ZrTi2In [P4/mmm, No. 123] was studied in r2SCAN with spin–orbit coupling, where its magnetic anisotropy constant equals -0.63 MJ/m³ and its magnetic anisotropy energy equals -0.16 meV per magnetic atom.
half-Heusler ZrNiSn [F-43m] (on the r2SCAN structure) was studied in G₀W₀@r2SCAN, where its theoretical least direct gap equals 1.30 eV. Experiment gives it a smallest direct gap of 1.0 eV (half-Heusler, single crystal, optical reflectivity with Kramers-Kronig analysis).
Within r2SCAN+rVV10, monolayer SnSe on Sb(01-12) is found to have a spacing of 3.209 Å.
Hf4FeRh3 [P4/mmm, No. 123] was studied in r2SCAN with spin–orbit coupling, where its magnetic anisotropy constant equals 0.058 MJ/m³ and its magnetic anisotropy energy equals 0.049 meV per magnetic atom.
Ni4Ir2GaSi [P-4m2, No. 115] was studied in r2SCAN, where its field gradient Vzz (Ir) equals 7.14 ×10²¹ V/m², its field gradient's asymmetry (Ir) equals 0.24, its quadrupole coupling size (Ir) equals 141 MHz and its highest NQR line (Ir) equals 71.1 MHz.
Be4Te3Se [P-4m2, No. 115] was studied in r2SCAN with spin–orbit coupling, where its undoped conductivity over relaxation time (900 K) equals 1.4e-05 ×10¹⁸ per Ω m s.
Within r2SCAN, Y2Ir4GaSn3 [P-4m2] is found to have a bulk over shear modulus of 10.6, a transverse sound speed of 1.11 km/s, a mean sound speed of 1.27 km/s and a Debye temperature of 138 K.
Si on the Mg site (Si_{Mg}) in spinel magnesium orthosilicate (under the most favorable growth conditions for the defect) was studied in r2SCAN with HSE06 band edges, where its formation energy with Fermi level in mid gap equals 1.46 eV.
Within r2SCAN with HSE06 band edges, O replacing N (O_{N}) in MgSnN2 (magnesium tin nitride) [I-42d, No. 122] (atomic chemical potentials pinned by the products of host decomposition) is found to have a formation energy with Fermi level at valence band top (charge +1) of -0.40 eV.
Bi4In2S9 [P-3c1, No. 165] was studied in r2SCAN with spin–orbit coupling (remark: The undoped crystal's own electrons and holes change the coefficient by 10 μV/K or more up to 10¹⁸ per cm³ at 600 K and up to 10¹⁹ at 900 K, and the second set's often at heavier doping and lower temperature too. Those values hang on the gap, and on giving electrons and holes the same relaxation time. r2SCAN usually makes a gap too narrow. HSE06 gives these bands a gap of 0.86 eV), where its undoped conductivity over relaxation time (c, 300 K) equals 5.4e-06 ×10¹⁸ per Ω m s, its undoped conductivity over relaxation time (c, 600 K) equals 0.0055 ×10¹⁸ per Ω m s and its undoped conductivity over relaxation time (c, 900 K) equals 0.067 ×10¹⁸ per Ω m s.
Nb replacing Zr (Nb_{Zr}) in ZrOTe [P4/nmm, No. 129] (under the most favorable growth conditions for the defect) was studied in r2SCAN+rVV10 with HSE06 band edges, where its formation energy with Fermi level in mid gap equals 1.04 eV.
Within r2SCAN with spin–orbit coupling, HfCr2CP [Cmcm, No. 63] is found to have an orbital moments (spins along [0 1 0.19], Hf) of -0.004 μB, an orbital moments (spins along [0 1 0.19], Cr) of 0.004 μB, an orbital moments (spins along [0 −0.08 1], Hf) of -0.002 μB and an orbital moments (spins along [0 −0.08 1], Cr) of 0.001 μB.